Calculated properties

Formula	Symmetry	Case	Theory	Result	experimental value
AuIr6Fe	P4/mmm, no. 123	-	DFT (PBE)	crystallographic density Dx 19.98 g/cm^3; mean nearest-neighbour distance 2.692 Å; a-axis lattice constant 3.878 Å; c 7.772 Å; average nearest-neighbor distance at the 12-coordinate Au site 2.791 Å	-
SO3	R-3c, no. 167	-	DFT (PBE)	crystallographic density Dx 4.104 g/cm^3; mean nearest-neighbour distance 1.699 Å; a-axis lattice constant 4.421 Å; c 11.48 Å; average nearest-neighbor distance at the 6-coordinate S site 1.699 Å	SO3 (phase not stated): density = 2.29 g/cm³ (298 K)
2H-WSe2	-	-	r2SCAN+rVV10	crystallographic density Dx 9.153 g/cm^3; mean nearest-neighbour distance 2.530 Å; a-axis lattice constant 3.300 Å; c 13.15 Å; average nearest-neighbor distance at the 3-coordinate Se site 2.530 Å	density = 9 g/cm³ (hexagonal), a = 3.287, c = 12.983 Å (2H hexagonal, powder, 300 K, synchrotron XRD)
PbSiC2	P-3m1, no. 164	-	rev-vdW-DF2	crystallographic density Dx 7.413 g/cm^3; mean nearest-neighbour distance 2.001 Å; a-axis lattice constant 3.351 Å; c 11.94 Å; average nearest-neighbor distance at the 3-coordinate Pb site 2.268 Å	-
AlCu6Ge	Pmm2, no. 25	-	DFT (PBEsol)	crystallographic density Dx 8.261 g/cm^3; mean nearest-neighbour distance 2.557 Å; a-axis lattice constant 4.164 Å; b-axis lattice constant 5.170 Å; c 4.490 Å; average nearest-neighbor distance at the 12-coordinate Ge site 2.578 Å	-
Fe2CuScS4	P4/mmm, no. 123	-	DFT (PBE)	crystallographic density Dx 4.480 g/cm^3; mean nearest-neighbour distance 2.374 Å; a-axis lattice constant 4.381 Å; c 6.729 Å; average nearest-neighbor distance at the 5-coordinate Fe site 2.257 Å	-
In4Pd4Eu3	I-43m, no. 217	-	DFT (PBEsol)	crystallographic density Dx 8.427 g/cm^3; mean nearest-neighbour distance 2.751 Å; a-axis lattice constant 8.085 Å; average nearest-neighbor distance at the 7-coordinate Pd site 2.730 Å	-
Zr2CO	R-3m	-	DFT (PBE)	crystallographic density Dx 6.860 g/cm^3; mean nearest-neighbour distance 2.305 Å; a-axis lattice constant 3.287 Å; c 16.33 Å; average nearest-neighbor distance at the 6-coordinate Zr site 2.337 Å	-
GaAu3	Pm-3m, no. 221	-	DFT (PBEsol)	crystallographic density Dx 16.39 g/cm^3; mean nearest-neighbour distance 2.871 Å; a-axis lattice constant 4.060 Å; average nearest-neighbor distance at the 12-coordinate Ga site 2.871 Å	-
ordered Mg0.2Cd0.2Zn0.6Te	R3m, no. 160	-	DFT (PBE)	crystallographic density Dx 5.071 g/cm^3; mean nearest-neighbour distance 2.708 Å; a-axis lattice constant 4.470 Å; c 55.12 Å; average nearest-neighbor distance at the 4-coordinate Te site 2.745 Å	-
GeZrO3	Amm2	-	DFT (PBE)	crystallographic density Dx 4.880 g/cm^3; mean nearest-neighbour distance 1.956 Å; a-axis lattice constant 4.023 Å; b-axis lattice constant 5.821 Å; c 6.156 Å; average nearest-neighbor distance at the 5-coordinate Ge site 2.362 Å	-
ε-FeSi	P213, no. 198	-1% uniaxial strain parallel to [001]	DFT (PBE)	crystallographic density Dx 6.366 g/cm^3; mean nearest-neighbour distance 2.274 Å; shortest bond length from Si to its first coordination sphere 2.274 Å; longest Si bond length in the first coordination shell 2.765 Å; avg. transverse strain εT 0.267 %	unstrained FeSi (cubic, P213): density = 6.21 g/cm³